Calculated properties

| Compound | Space group | System | Functional | Remark | Result | observed |
|---|---|---|---|---|---|---|
| rutile TiO2 | P42/mnm | - | r²SCAN | - | theoretical smallest direct gap 2.248 eV | smallest direct gap = 3.2 eV (rutile) |
| manganese antimonide (MnSb) | No. 194 | Pnma starting geometry | GGA-PBEsol | - | density 7.787 g/cm³; mean distance to the nearest neighbour 2.678 Å; lattice constant a 3.989 Å; lattice constant c 5.469 Å; shortest distance from Mn to another atom 2.678 Å | density = 6.9 g/cm³ (hexagonal, 298 K), a = 4.14, c = 5.789 Å (NiAs type, 298 K) |
| magnesium indium aluminum oxide (MgInAlO4) | No. 160 | +2% strain along the [1-100] axis, no transverse cell relaxation | GGA-PBE | - | energy relative to the unstrained cell 3.363 meV/atom; uniaxial stress, positive in tension 4.603 GPa | - |
| Cd5Zn3SSe7 | R3m | -3.6% biaxial strain in the (0001) plane | PET-OMat-S (machine-learned potential) | - | volume 26 Å³ per atom | - |
| Ni3In3Sn2 | Pmm2 | - | GGA-PBEsol | - | density 7.996 g/cm³; mean distance to the nearest neighbour 2.510 Å; lattice constant a 4.569 Å; lattice constant b 7.456 Å; lattice constant c 4.620 Å; mean distance from the In site to its 12 nearest neighbours 3.119 Å | - |
| Ru-Co-Al compound RuCoAl2 | No. 225 | - | MACE-MPA-0 (machine-learned potential) | - | shear modulus (Hill average) 124.3 GPa; Young's modulus (Hill average) 309.6 GPa; elastic constant C11 351.0 GPa; elastic constant C12 128.3 GPa; elastic constant C44 133.8 GPa; Poisson's ratio (Hill average) 0.245 | - |
| SnPtS4 | C2/m | -2% biaxial strain in the (100) plane | LDA | - | mean electron effective mass 0.38 electron masses | - |
| Cd2ZnS2Se | No. 44 | (010)-plane biaxial strain: -2.4% | GGA-PBE | doubtful | static dielectric constant 10 | - |
| strontium hafnium tin sulfide (Sr2HfSnS6) | No. 164 | under an applied pressure of 4.5 GPa | PET-OMat-S (machine-learned potential) | - | volume 23 Å³ per atom | - |
| manganese iron nickel oxide (MnFeNiO4) | No. 74 | - | PBE+U | - | largest spin moment on one atom 4.180 μB | - |
| PbSnSTe | No. 160 | (11-20)-plane biaxial strain: -1.2% | GGA-PBE | - | energy relative to the unstrained cell 1.674 meV/atom; mean in-plane stress, positive in tension -0.878 GPa | - |
| La-Pb compound La3Pb | No. 221 | - | PET-MAD-S 1.6 (machine-learned potential) | - | volume 33 Å³ per atom | - |
| gold aluminum nitride (AuAlN2) | No. 160 | - | PET-MAD-S 1.6 (machine-learned potential) | - | formation energy 0.1 eV per atom | - |
| TaPV2O10 | No. 6 | - | GGA-PBE | - | mean distance from the P site to its 6 nearest neighbours 1.915 Å | - |
| lithium magnesium gallium germanide (LiMgGa2Ge2) | No. 156 | strained +4.5% in shear between [0001] and [1-100] | MACE-MPA-0 (machine-learned potential) | - | energy relative to the unstrained cell 1.944 meV/atom; shear stress 0.733 GPa | - |
| iron bismuth tin oxide (FeBi2SnO6) | No. 146 | - | GGA-PBEsol | - | density 8.638 g/cm³; mean distance to the nearest neighbour 2.093 Å; lattice constant a 5.752 Å; lattice constant c 13.86 Å; mean distance from the Fe site to its 6 nearest neighbours 2.127 Å | - |
| iron silicide (FeSi) | No. 194 | starting prototype: NiAs | MACE-MPA-0 (machine-learned potential) | - | volume 11 Å³ per atom | - |
| sphalerite (ZnS) | - | (001)-plane biaxial strain: +3% | r²SCAN+D3(BJ) | - | volume 20 Å³ per atom | unstrained ZnS (F-43m): volume = 20.51 Å³/atom (diffraction) |
| Ti-Ir-Co compound Ti4Ir7Co | No. 12 | - | BLYP | - | theoretical band gap 0.0 eV | - |
| CdZnGe2O6 | No. 146 | - | MACE-MPA-0 (machine-learned potential) | - | lowest optical phonon at the zone centre (negative if imaginary) 85.24 cm⁻¹ | - |
| In2Ga3N3As2 | R3m | - | LDA | - | formation energy -0.3 eV per atom | - |
| Sb | No. 123 | - | SCAN | - | volume 29 Å³ per atom | Sb (R-3m): volume = 29.99 Å³/atom (78 K, diffraction) |
| In-Ga-Bi compound InGa2Bi3 | No. 156 | (10-10)-plane biaxial strain: +1.5% | GGA-PBE | - | lattice constant c 11.63 Å; density 6.724 g/cm³; mean distance to the nearest neighbour 2.838 Å; shortest distance from Bi to its first shell of neighbours 2.815 Å; longest distance from Bi to its first shell of neighbours 2.982 Å; strain normal to the (10-10) plane -1.275 % | - |
| scandium gold silicide (ScAuSi) | No. 187 | (0001)-plane biaxial strain: -1% | WC | doubtful: the average over energy may be far from the value at the Fermi level itself, and can even change the other way | density of states within about 0.2 eV of the Fermi level 0.365 states/eV per atom | - |
| Fe-Au-Zn compound Fe3AuZn2 | No. 164 | - | SevenNet-l3i5 (machine-learned potential) | - | lowest optical phonon at the zone centre (negative if imaginary) 66.91 cm⁻¹ | - |
| In2GaAs2Sb | No. 156 | strained +5.4% in shear between [1-100] and [0001] | r²SCAN | - | density of states within about 0.2 eV of the Fermi level 0.042 states/eV per atom | - |
| Fe-W compound Fe2W | No. 194 | - | SevenNet-l3i5 (machine-learned potential) | - | volume 12 Å³ per atom | - |
| GeSnO2 | P4/nmm | - | HSE06@PBE | - | theoretical band gap 1.0 eV | - |
| Ge | - | - | GGA-PBE | - | shear modulus (Hill average) 44.04 GPa; Young's modulus (Hill average) 106.2 GPa; elastic constant C11 104.4 GPa; elastic constant C12 37.87 GPa; elastic constant C44 53.14 GPa; Poisson's ratio (Hill average) 0.205 | shear modulus = 56.4 GPa (treated as isotropic solid), Young's modulus = 136 GPa (diamond, isotropic polycrystal average), C11 = 128.5 GPa (cubic, 298 K), C12 = 49.4 GPa (298 K), C44 = 67.1 GPa (diamond structure), Poisson's ratio = 0.28 |
| Cu-Al compound CuAl2 | No. 139 | in the unit cell of RuAl2 | vdW-DF-C09 | - | theoretical band gap 0.0 eV | unstrained CuAl2 (CuAl2 type, I4/mcm): band gap = 0 eV (a metal, no gap) |
| scandium gallium aluminum nitride (Sc2Ga3AlN6) | No. 156 | - | GGA-PBEsol | - | hole mass (harmonic mean over directions) 0.685 m_e | - |
| titanium tantalum niobium nitride (Ti2TaNbN4) | No. 160 | (0001)-plane biaxial strain: +0.8% | r²SCAN | - | lattice constant a 3.067 Å; lattice constant c 30.10 Å; density 8.647 g/cm³; mean distance to the nearest neighbour 2.148 Å; shortest distance from Ta to its first shell of neighbours 2.174 Å; longest distance from Ta to its first shell of neighbours 2.189 Å | - |